First-principles data

Crystal & Symmetry & lab value & Functional & Remark & Total magnetic moment per atom [Bohr magnetons per atom] \\
\hline
rhodochrosite (MnCO3) & R-3c & - & HSE06 & in its own antiferromagnetic order & 0.00 \\
MnPS$_{3}$ & C2/m & - & HSE06 & in its own antiferromagnetic order & 0.00 \\
hexagonal Laves phase Ru$_{2}$Gd & - & saturation moment per atom 2.12 μB (C14) & rVV10 & - & 2.25 \\
rock-salt TiN & - & - & vdW-DF2 & - & 0.00 \\
YbB6 & Pm-3m & - & PBE+D3 & - & 0.00 \\
LiFePO4 & Pnma & saturation moment per atom 0.6286 μB (orthorhombic olivine, single crystal, in a saturating field, 5 K, pulsed-field magnetization) & LDA & in its own antiferromagnetic order & 0.00 \\
double perovskite WNiBa$_{2}$O$_{6}$ & - & - & PBE0 & in its own antiferromagnetic order & 0.00 \\
ilmenite TiCoO$_{3}$ & - & - & BEEF-vdW & in its own antiferromagnetic order & 0.00 \\
brownmillerite-type Co$_{2}$Sr$_{2}$O$_{5}$ & Ima2 & - & r2SCAN+D3 & in its own antiferromagnetic order & 0.00 \\
trippkeite (CuAs$_{2}$O$_{4}$) & - & net moment 0.15 μB/atom (at 1.85 K, by SQUID magnetometry, on randomly oriented crystals) & vdW-DF2 & in its own antiferromagnetic order & 0.00 \\
blythite (Mn$_{5}$Si$_{3}$O$_{12}$) & - & - & r2SCAN+U & - & 1.15 \\
C15 TaV2 & Fd-3m & - & PBE0 & - & 0.00 \\